* 1T-HfS2 (P-3m1): PBE0@PBE theoretical E_gap 2.39 eV [lab value: band gap = 1.9 eV]
* monoclinic GeSiTi (C2/c): DFT (LDA) (remark: doubtful: it includes the strain energy of another functional's geometry) ΔH_f -0.58 eV/atom
* orthorhombic GeSiW (Fmm2): DFT-PBE cell parameter a 4.651 Å, lattice constant b 13.96 Å, lattice parameter c 8.070 Å
* IrCoGeSi, (100) film, about 14 Å thick (on the ordered crystal's own axes), with Ti for the outermost Ge: DFT-PBE DOS within ~0.2 eV of E_F 0.494 states/eV per atom
* rhombohedral MgO₂Zn (R3m): PBE0@PBE theoretical E_gap 4.19 eV [lab value: MgO2Zn (alloy, P63mc): band gap = 4.5 eV (film)]
* Mg2ZrO4 (I-42d), N substituting for O, 3.12% N: DFT-PBEsol (remark: doubtful) theoretical largest energy gap near the Fermi level 2.206 eV
* orthorhombic AlInPSb (Pmm2), In_Sb⁰, vs. pure elements, 32 atoms/cell: DFT-PBEsol defect formation energy 1.49 eV
* orthorhombic N₃Nb₂RuW (100) surface (Imm2), thickness t = 10.5 Å: DFT-PBE DOS within ~0.2 eV of E_F 0.493 states/eV per atom
* BC₅Li, (010) thin film, ~12 Å thick ({10-10} of the parent hexagonal lattice), outermost C replaced by Si: DFT-PBE vacuum work function 3.83 eV
* InGaAlAs3 (P3m1), (11-20) surface, 6.2 Å film: HSE06@PBE electron affinity (EA) 4.58 eV
* hexagonal AgNa₂Sn (101̄0) surface (P6₃/mmc), thickness t = 12.6 Å: DFT-PBE DOS within ~0.2 eV of E_F 0.526 states/eV per atom
* cubic BaCs (Pm3̄m): DFT-PBE bulk modulus 9 GPa